Computed values

* monoclinic MgVBr4 (P2/m): vdW-DF-cx net moment 0.5 μB per atom
* tetragonal YCuZnAl2 (I4mm): r²SCAN+SOC energy of formation -0.5 eV per atom
* rhombohedral BaIr2Cd (R-3m): DFT (PBEsol) bulk modulus 88 GPa
* MgZn5Te6 (P3m1): DFT (PBEsol) lowest optical phonon at the zone centre (negative if imaginary) 22.33 cm⁻¹
* trigonal discandium carbide (P-3m1), +0.5% isotropic strain within the (0001) plane: DFT (PBEsol) volume 18 Å³ per atom
* tetragonal Rh2NiZn4 (I4/mmm): SevenNet-0 (machine-learned potential) shear modulus (Hill average) 37.86 GPa, Young's modulus (Hill average) 103.7 GPa, elastic constant C11 145.3 GPa, elastic constant C12 115.4 GPa, elastic constant C13 125.7 GPa, elastic constant C33 179.8 GPa
* orthorhombic ZrPtNiZn (Imm2): SG4 density of states within about 0.4 eV of the Fermi level 0.654 states/eV per atom
* cubic V4Co4SiGe3 (P-43m): DFT (PBEsol) lowest optical phonon at the zone centre (negative if imaginary) 150.2 cm⁻¹
* orthorhombic Sc2InAlN4 (Cmmm): PET-OMAD-S (machine-learned potential) bulk modulus 203 GPa
* MoNi2Al (P63/mmc): OFR2 density of states within about 0.2 eV of the Fermi level 0.925 states/eV per atom
* TaRuP (F-43m): DFT (r2SCAN) hole mass (harmonic mean over directions) 0.618 m_e
* monoclinic Nb3Mo2WB6 (C2): DFT (PBEsol) elastic Debye temperature 700.7 K
* PdNiCuAl (I-4m2): DFT (PBEsol) resistivity at 300 K 4 μΩ cm
* triclinic In4Bi3SbS4 (P1): r²SCAN+rVV10 (remark: doubtful) hole mass (harmonic mean over directions) 0.242 m_e
* rhombohedral Fe2NiTe3 (R-3c): DFT (PBEsol) transverse speed of sound in a polycrystal 2.640 km/s, elastic Debye temperature 342.2 K
* trigonal Ga3Al3N4As2 (P3m1): DFT (PBEsol) lowest optical phonon at the zone centre (negative if imaginary) 41.62 cm⁻¹
* Cs3Ta2BiO9 (P-3m1): optB88-vdW calculated band gap 0.7 eV
* HgZn3Se2Te2 (P3m1), -1.5% uniaxial strain along [11-20]: Stillinger-Weber (force field) volume 26 Å³ per atom
* rhombohedral gallium sesquisulfide (R-3c): GAM calculated smallest direct gap 0.561 eV [measured: Ga2S3 (monoclinic, Cc): band gap = 3.05 eV (single crystal, 300 K, thermoreflectance)]
* cubic WMnNiAl (F-43m): DFT (r2SCAN) (remark: without LO-TO splitting) top optical phonon 334 cm⁻¹
* monoclinic FrCsIn2S4 (C2): DFT (PBEsol) hole mass (harmonic mean over directions) 1.359 m_e, highest zone-centre vibration of the computed cell 336.7 cm⁻¹, energy of mixing from FrInS2 and CsInS2 in the C2/c structure 0.842 meV/atom
* KRb3Cl4F4 (Amm2): MACE-MPA-0 (machine-learned potential) volume 27 Å³ per atom
* monoclinic Pd2Cl5F3 (Cm): hybrid DFT (HSE06) calculated band gap 1.3 eV
* monoclinic VMoSi4 (C2/m): r²SCAN+D3(BJ)-ATM energy of formation -0.5 eV per atom
* tetragonal Sc4PtIr3 (I4/mmm): DFT (PBEsol) resistivity at 300 K 7 μΩ cm
* monoclinic KMgAuSe2 (P2/c): DFT (r2SCAN) lattice constant a 7.339 Å, lattice constant b 5.657 Å, lattice constant c 6.932 Å, density 5.007 g/cm³, mean distance to the nearest neighbour 2.651 Å, β of the conventional cell 105.4 °
* rhombohedral LiCa2AgBr6 (R3), uniaxially strained by +3% along [1-100]: PET-OMat-S (machine-learned potential) volume 30 Å³ per atom
* LaAlSn (P-6m2): hybrid DFT (HSE06) (remark: without LO-TO splitting) top optical phonon 317 cm⁻¹
* L1₂-ordered Pt3Ag: SG4 density of states within about 0.2 eV of the Fermi level 0.868 states/eV per atom
* Ca2AuCuP2 (P-6m2): vdW-DF2 energy of formation -0.9 eV per atom
* cubic La4N3 (Pm-3m), same cell size and shape as Y4N3: optB88-vdW density of states within about 0.2 eV of the Fermi level 0.406 states/eV per atom
* cubic TaNi5 (F-43m): DFT (PBEsol) volume 11 Å³ per atom